compound  symmetry  system  theory  theoretical E_gap [eV]  measured
barium dichloride  No. 62  -1.5% biaxial strain in the (100) plane  rSCAN  5.4  -
Cs2Pb2Cl3Br3  No. 8  -0.8% biaxial strain in the (100) plane  HSE06@PBE  2.0  unstrained CsPbBr1.5Cl1.5 (alloy, Pnma): band gap 2.6 eV (diffuse reflectance)